r2SCAN gives CNNbW (space group Pmma, orthorhombic) ((001)-plane biaxial strain: -1.5%) a density of states within about 0.2 eV of the Fermi energy of 0.195 states/eV per atom and a half-trace of the in-plane stress tensor (compression negative) of -11.64 GPa. PBEsol predicts that orthorhombic tridymite (SiO2) (space group C2221) (-1% biaxial strain in the (001) plane) has an elastic strain energy of 0.922 meV per atom and a half-trace of the in-plane stress tensor (compression negative) of -0.582 GPa. revPBE+D3(BJ) predicts that AlN has a reciprocal of the direction-averaged inverse hole effective mass of 0.636 m0. MACE-MPA-0 (machine-learned potential) predicts that BiAlSe3 (space group R3c) has a wavenumber of the lowest-lying optical phonon at the Brillouin zone centre (negative if imaginary) of 39.59 1/cm. PET-MAD-S 1.6 (machine-learned potential) predicts that BaAl4 (space group I4/mmm) (+3% biaxial strain in the (001) plane) has a wavenumber of the lowest-lying optical phonon at the Brillouin zone centre (negative if imaginary) of 93.41 1/cm. PBEsol predicts that MnFeGa4O8 (space group F-43m) (remark: not the ground state) has a largest atomic spin magnetic moment of 4.364 Bohr magnetons. PBEsol predicts that ZrS2 (space group P21/c) has a V/N of 19.9 Å^3/atom. PBE gives diamond (C) a G_VRH of 517.7 GPa, a Hill Young's modulus E_H of 1110 GPa, an elastic stiffness c11 of 1050 GPa, an elastic stiffness c12 of 123.9 GPa and an elastic stiffness c44 of 557.5 GPa. As measured, it has a shear modulus of 533.4 GPa (diamond, isotropic average), a Young's modulus of 1180 GPa (diamond, polycrystal, CVD), a C11 of 1040 GPa (diamond, single crystal, 298 K), a C12 of 125 GPa (diamond, single crystal, 298 K, adiabatic) and a C44 of 576 GPa (diamond, single crystal, 298 K, adiabatic). SevenNet-0 (machine-learned potential) predicts that Al2Cd3O6 (space group R3m, rhombohedral) has a formation enthalpy of -1.74 eV/atom. PBE gives In4Al2P3As3 (space group Pmm2) (-1% biaxial strain in the (001) plane) a V/N of 25.7 Å^3/atom. PBEsol gives CdZnS2 (space group P3m1) an a of 3.940 Å, a cell length c of 6.534 Å, a ρ of 4.573 g/cm^3 and an average nearest-neighbor distance ⟨d_NN⟩ of 2.374 Å. PET-OMat-S (machine-learned potential) gives C3HfTa2 (space group C2/m, monoclinic) (uniaxially strained by -1.5% along [010]) a V/N of 11.5 Å^3/atom. PBE+D3(BJ) predicts that cubic Br3CsSn (uniaxially strained by -1% along [110]) has a V/N of 39.5 Å^3/atom. PBE predicts that mohite (Cu2S3Sn) has a V/N of 20.6 Å^3/atom. Experimentally, it has a volume of 20.06 Å³/atom (293 K, diffraction). GLLB-SC predicts that InAlSb2 (space group P3m1) (+1% uniaxial strain along [11-20]) has an average electron effective mass of 0.06 m0. WC gives O6RuSr2Zr (space group C2/m, monoclinic) a magnetic moment per atom of 0.20 μB/atom.